Within r2SCAN, Co2SbSeTe2 (P21/c) is found to have an incompressibility of 90 GPa.

Al4C4Hf (P63mc) was studied in r2SCAN, where its incompressibility equals 188 GPa.

Within r2SCAN+rVV10, Br2Cl4KPbRbSn (P-1) is found to have an incompressibility of 19 GPa.

Within r2SCAN, CrMgN2 (R-3m) is found to have an incompressibility of 210 GPa.

Within r2SCAN, Dy3Se6Y (R3) is found to have an incompressibility of 65 GPa.

Within r2SCAN, Cu18Ni4Te15 (P4mm) is found to have an incompressibility of 39 GPa.

Cs2Pd3Se4 (Fmmm) was studied in r2SCAN, where its incompressibility equals 21 GPa.

SiSrZn (P63/mmc) was studied in r2SCAN, where its incompressibility equals 55 GPa.

Within r2SCAN+rVV10, BaLiPt (P4/nmm) is found to have an incompressibility of 40 GPa.

ordered RbScTe1.5S0.5 (R3m) was studied in r2SCAN+rVV10, where its incompressibility equals 39 GPa.

Within r2SCAN, disilicon carbide (Si2C) (I-42d) is found to have an incompressibility of 141 GPa.

Within r2SCAN, Ba3IrO6 (P21/c) is found to have an incompressibility of 102 GPa.

O7STe2 (Pmn21) was studied in r2SCAN+rVV10, where its incompressibility equals 38 GPa.

Within r2SCAN, Al4Ge6Tc5 (I4) is found to have an incompressibility of 186 GPa.

Within r2SCAN, COSc2 (R-3m) is found to have an incompressibility of 174 GPa.

BaS4W (Pnna) was studied in r2SCAN, where its incompressibility equals 24 GPa.

BeTcTi2 (P4/mmm) was studied in r2SCAN, where its incompressibility equals 155 GPa.

theta-aluminum fluoride was studied in r2SCAN, where its incompressibility equals 118 GPa. As measured, AlF3 (R-3c) has a bulk modulus of 53.06 GPa (powder, 295 K, diamond-anvil X-ray diffraction).

Within r2SCAN, Sc3Hf2TiC4 (P-3m1) is found to have an incompressibility of 132 GPa.

MgRb2Se2SiTe2 (P21212) was studied in r2SCAN+rVV10, where its incompressibility equals 23 GPa.

Within r2SCAN, Sr5Nb4O15 (P-3c1) is found to have an incompressibility of 132 GPa.

Ba3Mg4Si4 (Immm) was studied in r2SCAN, where its incompressibility equals 46 GPa.

ferric oxide (Fe2O3) (C2/c) was studied in r2SCAN+U, where its incompressibility equals 173 GPa. Experiment gives Fe2O3 (R-3c) a bulk modulus of 231 GPa (powder, X-ray diffraction under hydrostatic compression below 30 kbar).

Within r2SCAN, GaPaSe4 (P4/nbm) is found to have an incompressibility of 24 GPa.